Q: What does PET-OMAD-S (machine-learned potential) give for Bi2SrBaS5 (space group No. 8)?
A: The Voigt–Reuss–Hill shear modulus is 18.43 GPa, the VRH-averaged elastic modulus E is 49.31 GPa, the highest Γ-point phonon frequency of the simulation cell is 267.6 1/cm, the Poisson's ratio (Voigt–Reuss–Hill average) is 0.338, the polycrystalline P-wave velocity is 3.817 km s⁻¹ and the shear sound speed (polycrystalline) is 1.890 km s⁻¹.

Q: What does optB86b-vdW give for AlGa4P4As (space group No. 44)?
A: The hole eff. mass (directional harmonic avg.) is 0.225 mₑ.

Q: What does DFT (r2SCAN) give for TiAgNaRb2Se4 (space group No. 21) (remark: without LO-TO splitting)?
A: The highest phonon wavenumber at q = 0 (without LO–TO splitting) is 332 1/cm.

Measurements on Sn2S3 (Pnma) find a volume of 23.28 Å³/atom (diffraction).
Task: estimate the PBEsol0 result for ottemannite (tin sesquisulfide) (space group No. 62).
Answer: volume 23 Å³ per atom

Task: estimate the PET-OMat-S (machine-learned potential) result for TaTiGe2 (space group P2/m).
Answer: Voigt–Reuss–Hill shear modulus 50.53 GPa, VRH-averaged elastic modulus E 134.8 GPa, Poisson's ratio (Voigt–Reuss–Hill average) 0.334, polycrystalline P-wave velocity 4.667 km s⁻¹, shear sound speed (polycrystalline) 2.328 km s⁻¹ and Debye temperature from elastic wave velocities 304.5 K

Q: What does PET-OMat-S (machine-learned potential) give for In2Sc3Y2N7 (space group No. 160)?
A: The bulk elastic modulus is 169 GPa.

Task: estimate the SevenNet-0 (machine-learned potential) result for Ni4PdSc (space group No. 216) (-3% uniaxial strain parallel to [110]).
Answer: wavenumber of the lowest-lying optical phonon at the Brillouin zone centre (negative if imaginary) 77.16 1/cm

Task: estimate the DFT (PBEsol) result for RhRb3H6 (space group No. 225) (-2.4% uniaxial strain parallel to [110]).
Answer: volume 16 Å³ per atom

Q: What does rMS-RPBEl give for IrRu5MoW (space group No. 38)?
A: The near-Fermi-level density of states (DOS, window half-width ≈ 0.2 eV) is 0.823 states/eV per atom.

Task: estimate the DFT (r2SCAN) result for AlB5Sb5As (space group No. 6).
Answer: formation energy per atom 0.2 eV atom⁻¹

Q: What does hybrid DFT (HSE06) give for GaNi2Ti3 (space group No. 123)?
A: The volume is 14 Å³ per atom.

Task: estimate the DFT (PBEsol) result for SnMgZr4 (space group No. 97).
Answer: volume 22 Å³ per atom